Computed values

With HSE06, we obtain for Rh substituting for Mg in wurtzite MgSe [P63mc] (1 in 24) a calculated widest DOS gap near the Fermi level EF of 2.341 eV, a calculated E_gap (HOMO-LUMO) of 2.341 eV, a total spin moment per cell of 3 μ_B and a largest on-site spin moment of 1.969 μ_B. Experimentally, undoped MgSe (zincblende, F-43m) has a band gap of 4.0 eV.
Calculations on Cd1 Pd8 Te6 [Cm] (dopants close together) with r2SCAN (remark: doubtful: the reference from which the result counts may be unsound) yield a pair binding energy (negative = bound) of 0.183 eV.
Calculations on the (001) surface of Ge6 Mo1 V2 [C222] (19.7 Å thick layer) with BLYP yield an electron work function of 3.79 eV.
With LDA, we obtain for Ga2 Ni1 Y1 [Cmcm] (remark: doubtful: it includes the strain energy of another functional's geometry) a heat of formation of -0.71 eV atom⁻¹.
With r2SCAN, we obtain for the (101) surface of Nb4 Ru5 Ta1 [P4/m] (11.2 Å thick layer) a specific surface energy of 2.63 J m⁻².
With PBEsol, we obtain for the (001) surface of nickel germanide (NiGe) [P4/nmm] (14.4 Å thick layer) a calculated band gap Eg of 0.00 eV.
Calculations on the (11-20) surface of Cu1 In2 Ni2 [P3m1] (4.2 Å thick layer) with r²SCAN+rVV10 yield an electron work function of 4.50 eV.
With r2SCAN, we obtain for In1 S3 Y4 [I4/mmm] a heat of formation of -1.83 eV atom⁻¹.
Calculations on Ga substituting for Al in TiRhCuAl [F-43m] (1 in 8) with HSE06 yield a near-Fermi-level density of states (DOS, window half-width ≈ 0.4 eV) of 0.558 states/eV per atom.
With HSE06, we obtain for the (110) surface of Ag1 Ga1 Sc2 [P4/mmm] (11.7 Å thick layer) a near-Fermi-level density of states (DOS, window half-width ≈ 0.2 eV) of 0.573 states/eV per atom.
With r2SCAN, we obtain for TaIr [Pmma] a cell parameter a of 13.78 Å, a lattice constant b of 2.862 Å and a length of lattice vector c of 4.827 Å. As measured, it has a = 13.661, b = 2.83, c = 4.803 Å (diffraction, on the paper's own axes).
Calculations on the neutral V(Ge) defect (site 2 of 6) in C1 Ge6 Si5 Sn2 [P1] (28-atom cell, μi = μi(pure element)) with PBEsol yield a ΔEf of 1.16 eV.